First-principles data

LMBJ predicts that a neutral Sn-on-Cd antisite in Sc2CdSnO6 (No. 146) (40-site supercell) has a calculated energy gap between occupied and unoccupied states of 2.533 eV. r2SCAN gives the (100) facet of NiCu (No. 62) (thickness t = 3.5 Å) a N(E) within ~0.2 eV of E_F of 0.724 states/eV per atom, a spin polarization near E_F of -58.91 % and a largest single-site spin moment (m_max) of 0.863 μ_B. LDA gives a neutral Cu vacancy (4-fold site) in MgCu2O4 (Imma) (28-atom cell, from the pure elements) (remark: doubtful: it includes the strain energy of another functional's geometry) a defect formation energy of 4.27 eV. vdW-DF-C09 gives Sc2MoGa5 (I4mm) (remark: doubtful: it includes the strain energy of another functional's geometry) an E_f of -0.44 eV atom⁻¹. r2SCAN predicts that AlB2-type magnesium diboride (No. 191) has an average volume per atom of 9.5 Å³ per atom. Experimentally, MgB2 (P6/mmm) has a volume of 9.68 Å³/atom (diffraction). mTASK predicts that a neutral Se-on-Li antisite (site 1 of 2) in Li2TlAlSe4 (I-4) (40-atom cell) has a calculated widest DOS gap near the Fermi level E_F of 0.733 eV and a calculated energy gap between occupied and unoccupied states of 0.000 eV. HSE06 gives the (11-20) facet of CrTi2MoN4 (No. 156) (thickness t = 4.2 Å) (remark: doubtful: it includes the strain energy of another functional's geometry) a specific surface energy of 2.42 J/m^2. HSE06 predicts that a neutral B interstitial defect in BaPdSb2 (No. 11) (32-site supercell) has a N(E) within ~0.4 eV of E_F of 0.321 states/eV per atom. HSE06 predicts that a (001) film of Nb (niobium) (≈14 Å thick, Nb → Ti substitution at the outermost Nb sites) has a total magnetic moment per atom of 0.68 μ_B/atom. WC predicts that KLiS (No. 194) has a calculated widest DOS gap near the Fermi level E_F of 2.699 eV and a calculated energy gap between occupied and unoccupied states of 2.699 eV. HSE06 gives the (11-20) facet of Zr2AlN (No. 166) (thickness t = 9.6 Å) (remark: doubtful: it includes the strain energy of another functional's geometry) a specific surface energy of 1.93 J/m^2. r2SCAN predicts that Cs4Tl2Rh2BrCl11 (No. 6) (near configuration) has a pair interaction energy (negative = attractive) of -0.006 eV. HSE06 gives the (11-20) surface of YCu2As2 (P-3m1) (6.0 Å film) a N(E) within ~0.2 eV of E_F of 0.508 states/eV per atom. MEAM (force field) gives Co3Al4 (No. 160) (remark: doubtful: it relaxed to a cell whose proportions differ from the given one's by over 8%; without LO-TO splitting) a top zone-centre optical mode of 343 cm-1. PBEsol predicts that Ti substituting for Zr in ZrTa3C4 (Pmmm) (1 in 4) has a ΔE_sub of -0.10 eV. r2SCAN predicts that the (100) facet of CdZn4Se4Te (No. 119) (thickness t = 4.1 Å) has a valence band maximum below the vacuum level of 5.68 eV.